DFT results

Compound, Space group, System, Functional, Remark, Result, expt.
TaMoTe4, -, 2D form, GGA-PBE, -, N(E) within ~0.2 eV of EF 0.726 states/eV per atom, -
Y2O3, P21/m, -, GGA-PBEsol, -, mean atomic volume 13.4 Å³ per atom, Y2O3 (Ia-3): volume 14.87 Å³/atom (diffraction)
KMgScN2, P-4m2, -, PBE0+D3(BJ)-ATM, -, computed band gap 3.20 eV, -
Zr2S3Se, -, "sheet, +1.6% biaxial strain in its plane", GGA-PBEsol, -, electron affinity (EA) 5.75 eV, -
Al4PAs3, R3m, -3% biaxial strain in the (0001) plane, GGA-PBEsol, -, cell length a 3.858 Å; c 39.66 Å; mass density 3.542 g cm⁻³; mean nearest-neighbour distance 2.390 Å; minimum distance from Al to its nearest neighbors 2.364 Å; d_max from Al to its first coordination shell 2.451 Å, -
YCd4BiO4, "P4/mmm, No. 123", -, GGA-PBE, -, mass density 7.087 g cm⁻³; mean nearest-neighbour distance 2.347 Å; cell length a 4.758 Å; c 8.398 Å; average Bi-site bond length (8 nearest neighbors) 3.050 Å, -
SnGe3O8, Cmmm, -, GGA-PBE, -, cell length a 6.419 Å; b 6.513 Å; c 5.999 Å; mass density 6.152 g cm⁻³; mean nearest-neighbour distance 1.928 Å; minimum distance from Sn to its nearest neighbors 2.046 Å, -
Na2Zn2O3, "P4_32_12, No. 96", +2% biaxial (100) strain at constant perpendicular cell length, r²SCAN, -, "directionally averaged hole effective mass (harmonic mean) 0.992 mₑ; ΔE vs. the undeformed cell 5.890 meV per atom; average in-plane normal stress (+ tensile, − compressive) 3.503 GPa", -
CrFe2Ni, P4mm, -, DFT-LDA, doubtful: it includes the strain energy of another functional's geometry, ΔHf 0.15 eV per atom, -
MnFe2Co, "P2/m, No. 10", (001) in-plane biaxial strain of +1%, MEAM (force field), -, mean atomic volume 11.8 Å³ per atom, -
CdO, -, sheet, GGA-PBE, -, highest Gamma-point phonon wavenumber of the calculated cell 422.0 cm^-1, -
SiGe2N4, P21/m, -, r²SCAN, doubtful: it includes the strain energy of another functional's geometry, ΔHf -0.55 eV per atom, -
molybdenum diselenide, -, "2D form, in-plane εxx = εyy = +0.5%", Stillinger-Weber (force field), -, lowest optical-branch frequency at the BZ center (negative for an imaginary mode) 166.6 cm^-1, -
AuReO4, I41/a, on the lattice of AgReO4, GGA-PBEsol, -, me* 0.53 mₑ, -
Na2TaBiO6, "P4/mmm, No. 123", uniaxially strained by -1% along [100], GGA-PBEsol, -, mean atomic volume 13.5 Å³ per atom, -
W7Mo, C2/m, -, GGA-PBE, -, ΔHf 0.00 eV per atom, -
BaHfNCl, "R3m, No. 160", -, GGA-PBE, -, mass density 7.419 g cm⁻³; mean nearest-neighbour distance 2.528 Å; cell length a 3.584 Å; c 22.05 Å; average N-site bond length (3 nearest neighbors) 2.164 Å, -
AlB7N8, Cm, +3% biaxial strain in the (001) plane, CHGNet 0.3.0 (machine-learned potential), -, "ΔE vs. the undeformed cell 19.96 meV per atom; average in-plane normal stress (+ tensile, − compressive) 16.29 GPa", -
PtPdSi2, "Pmn2_1, No. 31", applied [001]–[100] shear of +1.12%, RPBE, -, N(E) within ~0.2 eV of EF 0.231 states/eV per atom, -
Ga3AsSb2, "P3m1, No. 156", (0001) in-plane biaxial strain of +1%, CHGNet 0.3.0 (machine-learned potential), -, "ΔE vs. the undeformed cell 0.806 meV per atom; average in-plane normal stress (+ tensile, − compressive) 0.468 GPa", -
PtPdTe2Se2, "Pm, No. 6", -, r²SCAN, -, N(E) within ~0.2 eV of EF 0.376 states/eV per atom, -
nickel, -, (001) in-plane biaxial strain of -0.75%, GGA-PBE, -, mean atomic volume 10.8 Å³ per atom, unstrained Ni (Fm-3m): volume 10.94 Å³/atom (diffraction)
half-Heusler NbCoSb, F-43m, +0.8% biaxial strain in the (001) plane, PET-OMAD-S (machine-learned potential), -, lowest optical-branch frequency at the BZ center (negative for an imaginary mode) 182.8 cm^-1, -
CdZn2S3, P3m1, -, GGA-PBE, -, mean atomic volume 22.0 Å³ per atom, -
VCr3B3C, Amm2, +1.6% biaxial strain in the (001) plane, r²SCAN, -, N(E) within ~0.2 eV of EF 0.625 states/eV per atom, -
MgSnTa2O8, "Amm2, No. 38", at the lattice parameters of MgSnV2O8, HSE, -, computed smallest direct gap 3.186 eV, -
orthorhombic zinc germanium nitride, -, -, GGA-PBE, without LO-TO splitting, highest optical phonon frequency at Γ 737 cm^-1, "highest zone-centre phonon 785.9 cm⁻¹ (single crystal, polarized micro-Raman)"
marcasite iron ditelluride, -, uniaxially strained by -2% along [010], PET-OMat-S (machine-learned potential), -, mean atomic volume 21.0 Å³ per atom, unstrained FeTe2 (Pnnm): volume 21.44 Å³/atom (diffraction)
YSc2InN4, "Pmm2, No. 25", (001) in-plane biaxial strain of +1%, GGA-PBEsol, -, "directionally averaged hole effective mass (harmonic mean) 0.365 mₑ; ΔE vs. the undeformed cell 2.932 meV per atom; average in-plane normal stress (+ tensile, − compressive) 3.957 GPa", -
Na4Br3Cl, Pm-3m, -, DFT-LDA, -, computed smallest direct gap 4.027 eV, -
Ga3B2N5, "I-4m2, No. 119", applied [001]–[110] shear of +3%, GGA-PBEsol, -, computed band gap 2.88 eV, -
ZrTi3MoN5, R3m, -, GGA-PBEsol, -, N(E) within ~0.2 eV of EF 0.390 states/eV per atom, -